Benchmark for MgMn6Sn6 (P6/mmm)

### Lattice constant a
| source | value | notes |
|---|---|---|
| DFT-r2SCAN | 5.622 Å | calculated |
| DFT-PBEsol | 5.363 Å | calculated |
| DFT-PBE | 5.444 Å | calculated |
| measured | 5.52 Å | powder XRD |
| measured | 5.517 Å | powder, X-ray diffraction |

### Debye temperature
| source | value | notes |
|---|---|---|
| DFT-r2SCAN | 303 K | calculated |
| measured | 313 K | single crystal, calorimetric, T^3 term of the heat capacity |

### Lattice constant c
| source | value | notes |
|---|---|---|
| DFT-PBE | 8.965 Å | calculated |
| DFT-PBEsol | 8.792 Å | calculated |
| DFT-r2SCAN | 9.155 Å | calculated |
| measured | 9.043 Å | powder XRD |
| measured | 9.032 Å | powder, X-ray diffraction |
| measured | 9.037 Å | single crystal, XRD |